Simulation summary

Task: estimate the PBE result for EuO(OH) (europium oxyhydroxide) in R-3m.
Answer: largest atomic moment 5.98 μB, magnetisation 1.25 T, size of the spin polarisation at Fermi level 100 % and lead of parallel spins over the best other order 0.0 meV per magnetic atom

Q: What does r2SCAN give for ScZrIn2 in P4/mmm (remark: the magnetic order is undecided)?
A: The largest atomic moment is 0.43 μB, the magnetisation is 0.07 T, the size of the spin polarisation at Fermi level is 21 % and the lead of parallel spins over the best other order is 0.0 meV per magnetic atom.

Q: What does r²SCAN+rVV10 give for Fe2B2O5 (iron pyroborate) in P-1?
A: The largest atomic moment is 3.38 μB, the magnetisation is 0.00 T and the lead of parallel spins over the best other order is -7 meV per magnetic atom.

Task: estimate the r2SCAN result for cementite-type tricobalt carbide.
Answer: largest atomic moment 1.38 μB, magnetisation 1.27 T and size of the spin polarisation at Fermi level 60 %

Task: estimate the r2SCAN result for Cs2KVF6 in Fm-3m (remark: the magnetic order is undecided).
Answer: largest atomic moment 1.52 μB, magnetisation 0.13 T and lead of parallel spins over the best other order 0.0 meV per magnetic atom

Q: What does r2SCAN give for FeIrGe in F-43m?
A: The largest atomic moment is 3.08 μB, the magnetisation is 0.72 T, the size of the spin polarisation at Fermi level is 100 % and the lead of parallel spins over the best other order is 140 meV per magnetic atom.

Q: What does PBE give for CsFeF4 in P4/mmm?
A: The largest atomic moment is 3.79 μB, the magnetisation is 0.00 T and the lead of parallel spins over the best other order is -194 meV per magnetic atom.

Task: estimate the r2SCAN result for LiLa2MoO6 in P21/c (remark: the magnetic order is undecided).
Answer: largest atomic moment 0.48 μB, magnetisation 0.09 T and lead of parallel spins over the best other order 2 meV per magnetic atom

Q: What does r2SCAN give for NiAs-type iron monoantimonide?
A: The largest atomic moment is 2.51 μB, the magnetisation is 0.00 T, the size of the spin polarisation at Fermi level is 0.0 % and the lead of parallel spins over the best other order is -135.1 meV per magnetic atom.

Task: estimate the r²SCAN+U result for LiMnAlF6 in P312 (remark: the magnetic order is undecided).
Answer: largest atomic moment 4.32 μB, magnetisation 0.00 T and lead of parallel spins over the best other order 0.0 meV per magnetic atom

In the lab, VMoO5 (P4/n) shows an ordered moment of 0.41 μB (for V, 2 K, neutron powder diffraction).
Task: estimate the r²SCAN+U result for VMoO5 in P4/n.
Answer: largest atomic moment 0.69 μB, magnetisation 0.00 T and lead of parallel spins over the best other order -7 meV per magnetic atom

In the lab, KFeO2 (Pbca) shows an ordered moment of 3.91 μB (for Fe, neutron powder diffraction).
Q: What does PBE give for KFeO2 (potassium ferrite) in I-42d?
A: The largest atomic moment is 3.20 μB, the magnetisation is 0.00 T and the lead of parallel spins over the best other order is -640 meV per magnetic atom.

Task: estimate the r2SCAN result for Co8H in P-3m1.
Answer: largest atomic moment 1.98 μB, magnetisation 1.87 T, size of the spin polarisation at Fermi level 66 % and lead of parallel spins over the best other order 140 meV per magnetic atom

Task: estimate the r2SCAN result for K2RuO4 (potassium ruthenate) in P-62m.
Answer: largest atomic moment 0.81 μB, magnetisation 0.00 T and lead of parallel spins over the best other order -79 meV per magnetic atom

Task: estimate the r2SCAN result for SrNiMnO4 in P21/m.
Answer: largest atomic moment 2.56 μB, magnetisation 0.14 T and lead of parallel spins over the best other order -33 meV per magnetic atom

As measured, MnPt (P4/mmm) has an ordered moment of 4.3 μB (for Mn, atomically ordered).
Q: What does PBE give for MnPt in I41/amd?
A: The largest atomic moment is 3.57 μB, the magnetisation is 0.00 T, the size of the spin polarisation at Fermi level is 0.0 % and the lead of parallel spins over the best other order is -289 meV per magnetic atom.